Simulation summary

PBE predicts that Ti3Hf2C2N3 (space group Imm2) (-1% biaxial strain in the (001) plane) has a mean atomic volume of 10.7 Å³ per atom.

MACE-MPA-0 (machine-learned potential) predicts that PbGe2Te3 (space group Immm, #71) has a mean atomic volume of 30.0 Å³ per atom.

PET-MAD-S 1.6+D3(BJ) (machine-learned potential) gives Cd3S2Se (space group P3m1, #156) (-3% biaxial strain in the (0001) plane) a mean atomic volume of 25.2 Å³ per atom.

PBE predicts that LuLa6Ni3 (space group P6_3mc, #186) has a mean atomic volume of 27.7 Å³ per atom.

PET-MAD-S 1.6 (machine-learned potential) predicts that CsRbPtCl6 (space group F-43m, #216) (at 4 GPa) has a mean atomic volume of 24.6 Å³ per atom.

r2SCAN predicts that TlScF4 (space group P4/mmm, #123) (+3% uniaxial strain along [001]) has a mean atomic volume of 18.2 Å³ per atom.

PBEsol gives CoPdGe2 (space group Pmn2_1, #31) (-1.5% uniaxial strain along [100]) a mean atomic volume of 14.2 Å³ per atom.

PET-OMAD-S (machine-learned potential) predicts that copper monoselenide (CuSe) (space group Fm-3m, #225) has a mean atomic volume of 16.0 Å³ per atom. As measured, CuSe (P63/mmc) has a volume of 19.31 Å³/atom (diffraction).

PBEsol gives PtAgNiAl (space group Pmmm, #47) a mean atomic volume of 13.8 Å³ per atom.

PBE gives BeCd2 (space group Amm2) a mean atomic volume of 19.3 Å³ per atom.

MACE-MPA-0 (machine-learned potential) predicts that HfTiNi6 (space group P-6m2) has a mean atomic volume of 12.4 Å³ per atom.

LDA gives MgS (space group P63mc) a mean atomic volume of 21.9 Å³ per atom. As measured, MgS (Fm-3m) has a volume of 17.61 Å³/atom (diffraction).

PBEsol predicts that Ti4Si3Ge (space group Fmmm) (+1.2% uniaxial strain along [001]) has a mean atomic volume of 14.6 Å³ per atom.

PBE predicts that silver indium oxide (AgInO2) (space group P3m1, #156) (at 4 GPa) has a mean atomic volume of 16.2 Å³ per atom. As measured, AgInO2 (R-3m) at ambient pressure has a volume of 14.63 Å³/atom (diffraction).

PET-OMAD-S+D3(BJ) (machine-learned potential) predicts that MgCdZn2Se4 (space group Pm, #6) has a mean atomic volume of 23.9 Å³ per atom.

LDA predicts that lead metastannate (PbSnO3) (space group Amm2, #38) (+1.5% biaxial strain in the (010) plane) has a mean atomic volume of 13.6 Å³ per atom. When unstrained PbSnO3 (Fd-3m) is measured, the volume is 15.39 Å³/atom (diffraction).

SevenNet-l3i5+D3(BJ) (machine-learned potential) predicts that germanium carbide (GeC) (space group P3m1, #156) (-3% biaxial strain in the (0001) plane) has a mean atomic volume of 11.3 Å³ per atom.

PET-OMat-S (machine-learned potential) predicts that La2FeAlO6 (space group R-3, #148) has a mean atomic volume of 11.5 Å³ per atom.

PBE gives cubic germanium monotelluride (space group Fm-3m, #225) (+1.5% biaxial strain in the (001) plane) a mean atomic volume of 28.5 Å³ per atom. Measurements on unstrained GeTe (Fm-3m) find a volume of 27.27 Å³/atom (diffraction).

PBE gives ZnNiPCl (space group I-4m2, #119) (at 6 GPa) a mean atomic volume of 16.0 Å³ per atom.

r2SCAN predicts that Mg5ZnS6 (space group C2/m, #12) (+1% uniaxial strain along [100]) has a mean atomic volume of 17.4 Å³ per atom.

r2SCAN gives Cs2PdF6 (space group Fm-3m, #225) (-2% uniaxial strain along [111]) a mean atomic volume of 20.0 Å³ per atom. In experiments on unstrained Cs2PdF6 (Fm-3m), the volume is 20.25 Å³/atom (diffraction).

SevenNet-l3i5 (machine-learned potential) predicts that CsB3C5 (space group Amm2, #38) has a mean atomic volume of 15.5 Å³ per atom.

r2SCAN gives BaCu2O2 (space group I4_1/amd, #141) (-1.5% biaxial strain in the (100) plane) a mean atomic volume of 16.2 Å³ per atom. Experimentally, unstrained BaCu2O2 (I41/amd) has a volume of 16.48 Å³/atom (diffraction).